{"formula": "orthorhombic Ba₂Pd₃SiZn₄", "sg": "C222, no. 21", "xc": "r²SCAN", "ρ_calc [g cm⁻³]": 7.042, "average nearest-neighbor distance ⟨dNN⟩ [Å]": 2.710, "lattice constant a [Å]": 6.267, "b [Å]": 10.37, "c-axis length [Å]": 6.412, "average distance from the Si site to its 4 nearest neighbors [Å]": 2.520}
{"formula": "orthorhombic PbHgCu₂S₂Se₂", "sg": "Fmm2, no. 42", "xc": "r²SCAN", "ρ_calc [g cm⁻³]": 6.589, "average nearest-neighbor distance ⟨dNN⟩ [Å]": 2.404, "lattice constant a [Å]": 8.123, "b [Å]": 8.174, "c-axis length [Å]": 11.49, "average distance from the Pb site to its 4 nearest neighbors [Å]": 2.667}
{"formula": "Ru5CoNi", "sg": "R3m", "xc": "GGA-PBEsol", "ρ_calc [g cm⁻³]": 11.64, "average nearest-neighbor distance ⟨dNN⟩ [Å]": 2.564, "lattice constant a [Å]": 2.635, "c-axis length [Å]": 44.31, "average distance from the Ru site to its 12 nearest neighbors [Å]": 2.636}
{"formula": "hexagonal SnAu₂Sb", "sg": "P6̄m2, no. 187", "xc": "r²SCAN", "ρ_calc [g cm⁻³]": 11.23, "average nearest-neighbor distance ⟨dNN⟩ [Å]": 2.843, "lattice constant a [Å]": 4.399, "c-axis length [Å]": 5.598, "average distance from the Au site to its 8 nearest neighbors [Å]": 2.875}
{"formula": "orthorhombic C₂As₂Te₃", "sg": "Pnma, no. 62", "xc": "r²SCAN+rVV10", "ρ_calc [g cm⁻³]": 4.477, "average nearest-neighbor distance ⟨dNN⟩ [Å]": 1.943, "lattice constant a [Å]": 11.58, "b [Å]": 15.12, "c-axis length [Å]": 4.718, "d_avg (As site to first-shell neighbours) [Å]": 1.721}
{"formula": "trigonal LiGeBiSe₃", "sg": "P3m1, no. 156", "case": "P3m1 order with 50% unlike pairs", "xc": "HSE", "ρ_calc [g cm⁻³]": 6.091, "average nearest-neighbor distance ⟨dNN⟩ [Å]": 2.734, "lattice constant a [Å]": 8.078, "c-axis length [Å]": 10.14}
{"formula": "CuCPS", "sg": "Pm", "xc": "r²SCAN", "ρ_calc [g cm⁻³]": 3.090, "average nearest-neighbor distance ⟨dNN⟩ [Å]": 1.766}
{"formula": "InGa6P4Sb3", "sg": "Cm", "xc": "r²SCAN", "ρ_calc [g cm⁻³]": 4.979, "average nearest-neighbor distance ⟨dNN⟩ [Å]": 2.437, "lattice constant a [Å]": 13.66, "b [Å]": 4.092, "c-axis length [Å]": 12.25, "β angle of the conventional unit cell [deg]": 95.51}
{"formula": "monoclinic ZnMgSe₂", "sg": "Cm, no. 8", "xc": "HSE", "ρ_calc [g cm⁻³]": 4.160, "average nearest-neighbor distance ⟨dNN⟩ [Å]": 2.496}
{"formula": "trigonal Nb₂TiSi₂C₅", "sg": "P3m1, no. 156", "xc": "r²SCAN", "ρ_calc [g cm⁻³]": 4.678, "average nearest-neighbor distance ⟨dNN⟩ [Å]": 1.965, "lattice constant a [Å]": 3.249, "c-axis length [Å]": 13.59, "average distance from the Ti site to its 4 nearest neighbors [Å]": 2.015}
{"formula": "BiSeBr", "sg": "P21/m", "measured": "BiSeBr (Pnma): density = 6.94 g/cm³ (298 K, X-ray)", "xc": "HSE06+D3", "ρ_calc [g cm⁻³]": 6.226, "average nearest-neighbor distance ⟨dNN⟩ [Å]": 2.875, "lattice constant a [Å]": 6.439, "b [Å]": 4.150, "c-axis length [Å]": 7.344, "β angle of the conventional unit cell [deg]": 90.85}
{"formula": "tetragonal SiSeS", "sg": "P4/mbm, no. 127", "measured": "SiSeS (phase not stated): density = 2.63 g/cm³ (orthorhombic, shock-synthesised)", "xc": "r²SCAN", "ρ_calc [g cm⁻³]": 3.907, "average nearest-neighbor distance ⟨dNN⟩ [Å]": 2.441, "lattice constant a [Å]": 5.955, "c-axis length [Å]": 6.671, "average distance from the Si site to its 8 nearest neighbors [Å]": 2.863}
{"formula": "hexagonal GaPd₂Zr", "sg": "P6₃/mmc, no. 194", "xc": "r²SCAN", "ρ_calc [g cm⁻³]": 9.085, "average nearest-neighbor distance ⟨dNN⟩ [Å]": 2.652, "lattice constant a [Å]": 4.294, "c-axis length [Å]": 8.559, "average distance from the Pd site to its 11 nearest neighbors [Å]": 2.786}
{"formula": "orthorhombic Cd₂Hg₂STe₃", "sg": "Pmmm, no. 47", "xc": "r²SCAN", "ρ_calc [g cm⁻³]": 8.157, "average nearest-neighbor distance ⟨dNN⟩ [Å]": 2.884, "lattice constant a [Å]": 4.146, "b [Å]": 6.053, "c-axis length [Å]": 8.444, "average distance from the Cd site to its 6 nearest neighbors [Å]": 2.987}
{"formula": "Y2Si2S7", "sg": "C2/m", "xc": "r²SCAN", "ρ_calc [g cm⁻³]": 2.832, "average nearest-neighbor distance ⟨dNN⟩ [Å]": 2.221, "lattice constant a [Å]": 8.697, "b [Å]": 10.79, "c-axis length [Å]": 5.851, "β angle of the conventional unit cell [deg]": 101.8}
{"formula": "monoclinic SrP", "sg": "C2/m, no. 12", "xc": "r²SCAN", "ρ_calc [g cm⁻³]": 3.133, "average nearest-neighbor distance ⟨dNN⟩ [Å]": 2.738, "lattice constant a [Å]": 15.36, "b [Å]": 4.491, "c-axis length [Å]": 7.458, "β angle of the conventional unit cell [deg]": 102.1}
{"formula": "BSc3Al3Sb7", "sg": "R3m", "xc": "r²SCAN", "ρ_calc [g cm⁻³]": 4.209, "average nearest-neighbor distance ⟨dNN⟩ [Å]": 2.655, "lattice constant a [Å]": 4.331, "c-axis length [Å]": 78.61, "average distance from the Sc site to its 4 nearest neighbors [Å]": 2.824}
{"formula": "calcite-type CdCO₃", "measured": "density = 5 g/cm³ (otavite), a = 4.912, c = 16.199 Å (otavite)", "xc": "GGA-PBEsol", "ρ_calc [g cm⁻³]": 4.983, "average nearest-neighbor distance ⟨dNN⟩ [Å]": 1.495, "lattice constant a [Å]": 4.960, "c-axis length [Å]": 16.18, "average distance from the Cd site to its 6 nearest neighbors [Å]": 2.296}
{"formula": "triclinic K₂H₄CoS₂O₁₀", "sg": "P1̄, no. 2", "xc": "r²SCAN", "ρ_calc [g cm⁻³]": 2.784, "average nearest-neighbor distance ⟨dNN⟩ [Å]": 1.485, "lattice constant a [Å]": 5.325, "b [Å]": 6.479, "c-axis length [Å]": 7.243, "average distance from the Co site to its 6 nearest neighbors [Å]": 2.093}
{"formula": "orthorhombic In₂AgCoNi₂", "sg": "Amm2, no. 38", "xc": "r²SCAN", "ρ_calc [g cm⁻³]": 8.192, "average nearest-neighbor distance ⟨dNN⟩ [Å]": 2.520, "lattice constant a [Å]": 4.190, "b [Å]": 5.490, "c-axis length [Å]": 9.057, "average distance from the Co site to its 10 nearest neighbors [Å]": 2.771}
{"formula": "monoclinic C₃Cl₃BrN₂S₃", "sg": "P2₁/m, no. 11", "xc": "r²SCAN+D3(BJ)", "ρ_calc [g cm⁻³]": 2.240, "average nearest-neighbor distance ⟨dNN⟩ [Å]": 1.612, "lattice constant a [Å]": 7.001, "b [Å]": 7.175, "c-axis length [Å]": 10.56, "β angle of the conventional unit cell [deg]": 104.6}
{"formula": "In3Ga4N6As", "sg": "Cm", "xc": "r²SCAN", "ρ_calc [g cm⁻³]": 6.387, "average nearest-neighbor distance ⟨dNN⟩ [Å]": 2.024, "lattice constant a [Å]": 15.11, "b [Å]": 3.422, "c-axis length [Å]": 8.480, "β angle of the conventional unit cell [deg]": 111.9}
{"formula": "Mn2GeAl", "sg": "P4/mmm", "xc": "GGA-PBEsol", "ρ_calc [g cm⁻³]": 7.170, "average nearest-neighbor distance ⟨dNN⟩ [Å]": 2.482, "lattice constant a [Å]": 2.911, "c-axis length [Å]": 5.726, "average distance from the Ge site to its 14 nearest neighbors [Å]": 2.644}
{"formula": "tetragonal HgF₂", "sg": "P4₂/mnm, no. 136", "xc": "GGA-PBEsol", "ρ_calc [g cm⁻³]": 7.889, "lattice constant a [Å]": 5.226, "c-axis length [Å]": 3.678, "average distance from the Hg site to its 6 nearest neighbors [Å]": 2.307}
{"formula": "tetragonal Gd₂O₂Te", "sg": "I4/mmm, no. 139", "measured": "a = 3.962, c = 12.532 Å (diffraction)", "xc": "GGA-PBEsol", "ρ_calc [g cm⁻³]": 8.227, "average nearest-neighbor distance ⟨dNN⟩ [Å]": 2.489, "lattice constant a [Å]": 3.923, "c-axis length [Å]": 12.44, "average distance from the Gd site to its 4 nearest neighbors [Å]": 2.257}
{"formula": "tetragonal In₂LiAsS₂", "sg": "I4̄m2, no. 119", "xc": "r²SCAN", "ρ_calc [g cm⁻³]": 4.231, "average nearest-neighbor distance ⟨dNN⟩ [Å]": 2.493, "lattice constant a [Å]": 4.142, "c-axis length [Å]": 17.19, "average distance from the Li site to its 4 nearest neighbors [Å]": 2.444}
{"formula": "trigonal Al₃SbAs₂", "sg": "P3̄m1, no. 164", "case": "P3m1 order with 33% unlike pairs", "xc": "r²SCAN", "ρ_calc [g cm⁻³]": 4.891, "average nearest-neighbor distance ⟨dNN⟩ [Å]": 2.645, "lattice constant a [Å]": 3.761, "c-axis length [Å]": 19.55}
{"formula": "tetragonal BiSbTe", "sg": "P4/nmm, no. 129", "xc": "GGA-PBEsol", "ρ_calc [g cm⁻³]": 8.549, "average nearest-neighbor distance ⟨dNN⟩ [Å]": 3.159, "lattice constant a [Å]": 4.348, "c-axis length [Å]": 9.420, "average distance from the Bi site to its 9 nearest neighbors [Å]": 3.305}
{"formula": "WRhNiAg", "sg": "P4mm", "xc": "GGA-PBEsol", "ρ_calc [g cm⁻³]": 13.50, "average nearest-neighbor distance ⟨dNN⟩ [Å]": 2.600, "lattice constant a [Å]": 2.666, "c-axis length [Å]": 7.844, "average distance from the W site to its 12 nearest neighbors [Å]": 2.722}
{"formula": "monoclinic Al₄Cu₂Nb₃", "sg": "C2/m, no. 12", "xc": "r²SCAN", "ρ_calc [g cm⁻³]": 6.181, "average nearest-neighbor distance ⟨dNN⟩ [Å]": 2.523, "lattice constant a [Å]": 9.418, "b [Å]": 4.228, "c-axis length [Å]": 7.914, "β angle of the conventional unit cell [deg]": 118.9}
{"formula": "orthorhombic PbSnZn₂As₂Sb₂", "sg": "Fmm2, no. 42", "xc": "r²SCAN", "ρ_calc [g cm⁻³]": 6.071, "average nearest-neighbor distance ⟨dNN⟩ [Å]": 2.583}
{"formula": "Fe6TlGe", "sg": "P4/mmm", "xc": "r²SCAN", "ρ_calc [g cm⁻³]": 9.564, "average nearest-neighbor distance ⟨dNN⟩ [Å]": 2.592, "lattice constant a [Å]": 3.810, "c-axis length [Å]": 7.319, "average distance from the Tl site to its 12 nearest neighbors [Å]": 2.717}